Calculated properties

Calculations on beta-HgS in F-43m with PBE0 yield a calculated E_g of 0.55 eV. Experimentally, HgS (F-43m) has an optical gap of 0.54 eV (film, absorption edge from transmission and reflection).

Calculations on LuAlTa2O8 in P2 (on the lattice of LuScTa2O8) with r2SCAN0 yield a calculated E_g of 6.19 eV.

With rev-vdW-DF2, we obtain for Br2Te in P4_2/mnm (pressure: 1 GPa) a calculated E_g of 0.48 eV.

With DFT-PBEsol, we obtain for Ag3CuCo2Sn2 in Amm2 (-1.5% uniaxial strain along [100]) a calculated E_g of 0.00 eV.

Calculations on SiO2 in P6222 (-0.75% uniaxial strain along [0001]) with DFT-PBE yield a calculated E_g of 5.56 eV. Measurements on unstrained SiO2 (quartz, P3121) find a band gap of 9.0 eV (approximate).

With DFT-PBEsol, we obtain for Si2CGe in P3m1 (+1% biaxial strain in the (0001) plane, other dimensions held) a calculated E_g of 0.00 eV.

With GW (G0W0 from PBE), we obtain for CuAu-ordered InGaP2 in P-4m2 (+1% biaxial strain in the (001) plane) a calculated E_g of 1.28 eV. Measurements on unstrained Ga0.5In0.5P (alloy, F-43m) find a band gap of 1.9 eV (298 K, direct, random alloy (disordered Ga/In)).

Calculations on RuNi3Si8 in Cmmm with SCAN yield a calculated E_g of 0.00 eV.

With DFT-PBEsol, we obtain for GaInPSb in P3m1 ((0001) in-plane biaxial strain of -2.4%) a calculated E_g of 0.00 eV.

Calculations on MgO4Zn3 in Pmm2 with PBEsol+D3 yield a calculated E_g of 1.07 eV. As measured, Mg0.25Zn0.75O (alloy, wurtzite, P63mc) has a band gap of 3.8 eV (film, 300 K, optical absorption).

With GW (G0W0 from PBE), we obtain for γ-GaSe in R3m a calculated E_g of 1.71 eV. When it is measured, the band gap is 2.01 eV (295 K, photoluminescence peak).

With PBE0, we obtain for H in I4/mmm a calculated E_g of 11.15 eV. As measured, H2 (solid, P63/mmc) has a band gap of 15.0 eV (solid molecular hydrogen).

With DFT-HSE06, we obtain for CeOSe in F-43m (constrained to the CeOS lattice) a calculated E_g of 2.23 eV.

Calculations on YAgSe2 in P212121 with DFT-HSE06 yield a calculated E_g of 2.08 eV.

Calculations on GeIn2O7Si in Cm (uniaxial [100] strain of -2%) with HSE06@PBE yield a calculated E_g of 4.25 eV.

With DFT-r2SCAN, we obtain for Li8O6Pb in R-3 a calculated E_g of 3.07 eV.

With HSE06@PBE, we obtain for LaY2LuO6 in P3m1 (+3% uniaxial strain along [0001]) a calculated E_g of 5.91 eV.

Calculations on CoMnO6Y2 in P-6m2 (+2% biaxial strain in (11-20), no Poisson relaxation) with DFT-r2SCAN (remark: not the ground state) yield a calculated E_g of 0.00 eV.

Calculations on Hf3S3Se7Zr2 in P3m1 ((0001) in-plane biaxial strain of +0.75%) with HSE06@PBE yield a calculated E_g of 1.19 eV.

With PBE0@PBE, we obtain for CdZnSe2 in R3m a calculated E_g of 2.28 eV. When CdZnSe2 (alloy, F-43m) is measured, the band gap is 2.1 eV (experimental value quoted from Adachi's 2009 compilation).

Calculations on cubic Sc2O3 in Ia-3 with DFT-r2SCAN yield a calculated E_g of 4.39 eV. Measurements on Sc2O3 (Ia-3) find an optical gap of 5.65 eV (polycrystal, Tauc analysis of the UV absorption edge).

With LAK, we obtain for AsIn6N5 in Cm a calculated E_g of 0.00 eV.

With DFT-r2SCAN, we obtain for BiHf2KO6 in Fm-3m a calculated E_g of 1.35 eV.

Calculations on In3GaS6 in R3 (+3% biaxial strain in the (0001) plane) with DFT-PBEsol (remark: doubtful: the gap is so narrow that the bands may be crossed or inverted) yield a calculated E_g of 0.11 eV.

With DFT-r2SCAN, we obtain for Fe2O6SnSr in P4/mmm (pressure: 8 GPa) a calculated E_g of 0.00 eV.

Calculations on Al3As2P in P3m1 ((0001) in-plane biaxial strain of +1.2%) with PBE+D3(BJ) yield a calculated E_g of 1.40 eV.

Calculations on MoW in Imma (C2/m starting geometry) with DFT-PBEsol yield a calculated E_g of 0.00 eV.

With PBEsol0, we obtain for AgAu2La3O6 in C2/m a calculated E_g of 4.46 eV.

With PBE0, we obtain for Cl4Ti in P2/c a calculated E_g of 4.45 eV.

With AM05, we obtain for Ba2YTaF12 in C222 (-2% uniaxial strain along [010]) a calculated E_g of 4.81 eV.

With HSEsol, we obtain for an atomically thin sheet of BiIn2SbTe6 (uniaxial strain of +2% parallel to the shortest primitive vector, no Poisson relaxation) (remark: doubtful: the step to a band edge, which was taken from another method's bands, may not hold here) a calculated E_g of 0.30 eV.

With DFT-PBE, we obtain for AgCd2FeTe4 in Cm ((001) in-plane biaxial strain of +1%) a calculated E_g of 0.00 eV.